First-principles data

| Formula | Space group | Method | Calculated band gap [eV] | expt. |
|---|---|---|---|---|
| MgGa2Se4 | I-4 | DD-r2SCANH | 3.4 | band gap 2.96 eV (defect chalcopyrite-like, tetragonal, powder, 300 K, UV-Vis-NIR diffuse reflectance) |